Computed values

* BiSr₂I, (112̄0) thin film, roughly 10 angstroms thick, using the ordered phase's crystallographic axes: HSE06 hybrid DFT computed lowest direct bandgap 1.283 eV
* HfZr2Sc3CoBi2 [Amm2]: r2SCAN+rVV10 volume 21.7 Å³/atom
* ScCoGa3 [Pm-3m], Si substituting for Ga (14-fold site), 1 in 18: SOGGA density of states N(E) averaged over approximately EF ± 0.4 eV 0.454 states/eV per atom
* GaSc₂Y₃N₆ [Cm], neutral Ga on the Sc site (site 1 of 2), pure-element reservoirs, 36-atom supercell: DFT (PBEsol) E_form 4.19 eV
* Sn₃CuNi₃(010) [Cm], 8.1 Å thin film: r2SCAN meta-GGA surface energy σ 1.13 J/m2
* W₃TiN₄(100) [Imm2], 7.1 Å thin film: HSE12s computed band gap 0.00 eV
* Zr₂Hf₃CN₄ [R3m]: r2SCAN meta-GGA density of states N(E) averaged over approximately EF ± 0.4 eV 0.276 states/eV per atom
* BiAgAuSe₃ [P2₁/m], neutral missing Ag atom, pure-element reservoirs, 24-atom supercell: DFT (PBEsol) (remark: doubtful: the cells may differ in a second way, such as a distortion that only some of them made, so their differences needn't come from the stated change) E_form 0.52 eV
* Ga₄SrO₇ [C2/c]: WC (remark: doubtful: it includes the strain energy of another functional's geometry) ΔHf -2.10 eV per atom
* ZnCu₄La₅(101) [P4/mmm], 3.5 Å thin film: DFT (PBEsol) density of states N(E) averaged over approximately EF ± 0.2 eV 1.363 states/eV per atom
* Ag₂Mg₆Sr [P4/mmm]: sX-LDA density of states N(E) averaged over approximately EF ± 0.4 eV 0.395 states/eV per atom
* Sr2ZnSbP [Ima2]: AM05 hole effective mass mh* harmonically averaged over directions 0.307 m_e
* LiC2HO2 [P-1]: r2SCAN meta-GGA a-axis lattice constant 3.329 Å, b 4.930 Å, unit-cell parameter c 7.443 Å [lab value: a = 3.339, b = 4.93, c = 7.474 Å (120 K, X-ray diffraction, on the paper's own axes)]
* RhIrSr₆ [Amm2], neutral missing Sr atom (site 1 of 4), pure-element reservoirs, 24-atom supercell: HSE06 hybrid DFT (remark: doubtful: it includes the strain energy of another functional's geometry) E_form 1.78 eV
* CrTi₄CN₄ [R3̄m], neutral Ti on the Cr site, periodic cell with 40 atoms: HSE06 hybrid DFT total spin moment per cell 4.354 μB, highest spin moment of any atom 2.450 μB
* TiK₂S₃ [C2/c], neutral missing Ti atom, periodic cell with 24 atoms: DFT (PBEsol) computed widest DOS gap near the Fermi level EF 1.517 eV, computed energy separation between the highest filled and lowest empty states 1.517 eV